Computed values

Ba3InO [Pm-3m, cubic] | MACE-MPA-0 (machine-learned potential) | lowest optical phonon at the zone centre (negative if imaginary) 44.17 cm⁻¹
Sc2S2Te [P-3m1, trigonal] | SOGGA | volume 22 Å³ per atom
HfIrCu [Cmcm, orthorhombic] | OFR2 | energy of formation -0.7 eV per atom
In5Sn3 [P4/mmm, tetragonal] | LDA | volume 25 Å³ per atom
HfMnIrRh [F-43m, cubic] | PBEsol | lowest optical phonon at the zone centre (negative if imaginary) 153.6 cm⁻¹
C10H10Cl2HgN6O2 [P-1, triclinic], pressure: 3 GPa | r2SCAN+D3(BJ) | longest distance from H to its first shell of neighbours 1.082 Å | change in volume -12.17 %
TlNiAlF6 [P312, trigonal], biaxially strained by +2.4% in the (0001) plane | r²SCAN | mean electron mass 5.49 electron masses
Sn3GeSi8 [Cm], -2.25% uniaxial strain along [001] | r²SCAN | lattice constant a 11.24 Å | lattice constant b 4.034 Å | lattice constant c 13.21 Å | density 3.624 g/cm³ | mean distance to the nearest neighbour 2.411 Å | shortest distance from Sn to its first shell of neighbours 2.505 Å
Mn8CoNi3Al4 [P-43m] | PBEsol (remark: doubtful) | volume 11 Å³ per atom
ruthenium, uniaxial strain ε = +1.5% along [11-20] | LDA | volume 13 Å³ per atom [experiment: unstrained Ru (P63/mmc): volume 13.55 Å³/atom (diffraction)]
cubic indium germanate, biaxially strained by +1.5% in the (111) plane | HSE06 | volume 11 Å³ per atom [experiment: unstrained In2Ge2O7 (C2/m): volume 12.73 Å³/atom (300 K, diffraction)]
RbKC2 [P-1, triclinic] | r²SCAN | volume 28 Å³ per atom